Simulation summary

With PBE, we obtain for Fe2P-type Pt2Ge [P-62m] a lattice constant a of 6.818 Å and a lattice constant c of 3.544 Å. When it is measured, a = 6.68, c = 3.53 Å (Fe2P type).
Calculations on cobalt(II) bromide [P-3m1] with HSE06+D3 (remark: D3 may have made this false) yield an electronic permittivity of 4.14.
Calculations on orthorhombic europium(III) fluoride with vdW-DF3-opt2 yield a volume of 12.8 Å³ per atom. Experimentally, it has a volume of 12.74 Å³/atom (diffraction).
With MS2, we obtain for potassium ferrite [Pbca] a formation energy of -1.58 eV per atom. In the lab, it shows a formation enthalpy of -691 kJ/mol (298 K, thermochemical tables).